Simulation summary

* MgSb$_2$ (space group #98): HSE06 calculated least direct gap 1.40 eV
* rock-salt SnTe (space group #225): HSE06 calculated least direct gap 0.17 eV, calculated band gap with spin-orbit coupling 0.07 eV [expt.: band gap 0.18 eV (rock salt), band gap 0.3 eV (0 K)]
* LaYO$_2$(O$_2$) (space group #8): r2SCAN0 calculated least direct gap 6.62 eV, density 5.78 g/cm³, energy above competing phases 37 meV/atom
* InAl$_2$N$_3$ (space group #186): HSE06 calculated least direct gap 2.47 eV
* Sr3W2O9 (space group R-3c): HSE06 calculated least direct gap 5.01 eV
* LiBeAs (space group #129): HSE06 calculated least direct gap 1.92 eV, calculated band gap with spin-orbit coupling 1.49 eV
* CdGa4As4Se (space group R3m): HSE06 calculated least direct gap 1.06 eV, calculated band gap with spin-orbit coupling 0.94 eV, density 5.33 g/cm³, energy above competing phases 26 meV/atom
* Cr6O11 (space group P-1): HSE06 calculated least direct gap 1.30 eV, density 4.98 g/cm³, energy above competing phases 75 meV/atom
* In$_2$ZrSe$_3$ (space group #11): HSEsol calculated least direct gap 0.45 eV, density 5.78 g/cm³, energy above competing phases 54 meV/atom
* Mg$_2$ZnSeS$_2$ (space group #36): HSE06 calculated least direct gap 3.81 eV
* CsPO$_2$S (space group #2): HSE06 calculated least direct gap 5.57 eV
* TiS$_3$ (space group #11): HSE06 calculated least direct gap 1.12 eV [expt.: band gap 1.3 eV]
* KAlSb$_4$ (space group #62): HSE06 calculated least direct gap 0.73 eV
* beta-HfMo$_2$O$_8$ (space group #15): HSE06 calculated least direct gap 4.45 eV, calculated band gap with spin-orbit coupling 4.36 eV
* β-SeO$_2$: HSE06+D3 calculated least direct gap 5.64 eV, calculated band gap with spin-orbit coupling 5.28 eV, density 4.37 g/cm³, energy above competing phases 7 meV/atom [expt.: SeO2 (downeyite, P42/mbc): density 4.161 g/cm³ (X-ray)]
* Tb2TeS2 (space group Pnma): HSE06 (remark: 4f levels left out) calculated least direct gap 0.69 eV
* AgCd2AlS4 (space group Pmn21): HSE06 calculated least direct gap 2.62 eV
* GeS$_2$ (space group #227): HSE06 calculated least direct gap 1.41 eV, calculated band gap with spin-orbit coupling 1.11 eV [expt.: GeS2 (amorphous): optical gap 3.15 eV]
* ZnNiF$_6$ (space group #148): HSE06 calculated least direct gap 3.70 eV
* AuAsS (space group #29): HSE06+D3 calculated least direct gap 1.04 eV, density 8.14 g/cm³, energy above competing phases 58 meV/atom
* CuZnGaSe$_3$ (space group #8): HSE06 calculated least direct gap 1.25 eV
* (CH$_3$NH$_3$)$_2$CdBr$_4$ (space group #64): HSE06+D3 calculated least direct gap 3.92 eV, density 2.76 g/cm³, energy above competing phases 52 meV/atom
* Bi$_5$O$_7$I (space group #73): HSE06 calculated least direct gap 3.83 eV
* Cu$_2$SnO$_3$ (space group #36): HSE06 calculated least direct gap 1.01 eV, calculated band gap with spin-orbit coupling 0.84 eV